First-principles data

crystal	space group	system	functional	remark	theoretical band gap [eV]	experiment
NaCl3 (sodium trichloride)	R-3m	-	DSH	-	5.37	-
Ni5 Pt1 Ru4	Amm2	-	HSE06 hybrid DFT	-	0.00	-
C2 Hf1 Si1	P63mc	-	DFT (PBEsol)	-	1.01	-
C16H16N2S4	P-1	at 2 GPa	HSE06+D3	-	2.74	-
Ir1 Rh1 Si2	P21/m	-1% biaxial strain in the (010) plane	AM05	-	0.00	-
Hg2Cd3Se3Te2	R3m	-	mBEEF	-	0.00	-
Cs2 I6 Ta1	P-3m1	-	rSCAN	-	0.00	-
LiMgFeO3	Imm2	+1.5% uniaxial strain along [001], other dimensions held	SCAN	-	1.43	-
Li1 O6 Os1 Sc2	P21/c	+1.5% biaxial strain in the (001) plane, other dimensions held	evGW0@r2SCAN	-	2.23	-
C3 Sc2 Ti1	P-3m1	-	DFT (PBEsol)	-	0.00	-
Cs4K2SbP	P-6m2	+2% uniaxial strain along [0001]	r2SCAN meta-GGA	-	0.47	-
HfWMn4	F-43m	on the lattice of TiWMn4	r2SCAN-L	-	0.00	-
Cr2PtPdNi2	P4/mmm	-	v2-sregTM	not the ground state; doubtful	0.00	-
Ba1 Ga1 O8 P2	C2/m	-	OFR2	-	0.00	-
In1 N1 Sc2	R-3m	+1% uniaxial strain along [0001]	r2SCAN meta-GGA	-	0.00	-
Hf2 Nb1 S3 Te3	P3m1	-2% biaxial strain in the (0001) plane	HSE06+D3(BJ)	-	0.00	-
Xe (xenon)	Im-3m	at 1.5 GPa	HSE06+D3	-	7.48	Xe (solid) at ambient pressure: band gap 9.3 eV (direct)
TaSe2 (tantalum diselenide)	P42/mnm	-	HSE06 hybrid DFT	-	0.00	TaSe2 (2H, P63/mmc): band gap 0 eV (a metal, no gap)
Al1 B1 N2	P3m1	-	HSEsol	-	3.31	-
Ge4 La2 Pt3 Rh1	P-4m2	-	r2SCAN meta-GGA	-	0.00	-
Ga1 Hf1 Ni1	P-62m	+3% biaxial strain in the (0001) plane	HSE06 hybrid DFT	-	0.00	-
Ga2 La1 Ni4 Y1	P-6m2	+3.6% biaxial strain in the (0001) plane, other dimensions held	HSE06 hybrid DFT	-	0.00	-
K1 O2 Ta1	P63/mmc	-	DD-r2SCANH	-	2.27	-
Al3 As8 Ga5	R3m	R3m order with 25% unlike pairs	HSE06 hybrid DFT	-	1.72	-
Au1 In2	Pnma	-3% biaxial strain in the (001) plane	r2SCAN meta-GGA	-	0.00	unstrained Au1 In2 (Fm-3m): band gap 0 eV (a metal, no gap)
Zr6ZnSb2	P-62m	-	vdW-DF2	-	0.00	-
Fe5 Ga1 Si2	I4/mmm	on the lattice of Fe5GaGe2	PBEsol+DMFT	-	0.00	-
ω-tungsten diboride	-	-	MS-PBEl	-	0.00	band gap 0 eV (metallic, no gap)
TaMo6	Fmmm	-	WC	-	0.00	-
Mg2HgZn2Te5	I-4m2	-	HSE06 hybrid DFT	-	1.90	-
Cl1 I1 Sc1	P1	-1.5% biaxial strain in the (001) plane	rev-vdW-DF2	-	0.00	-
perovskite yttrium scandate	-	-3% uniaxial strain along [001], other dimensions held	GW (G0W0@r2SCAN)	-	6.93	YScO3 (amorphous): band gap 6.0 eV (film)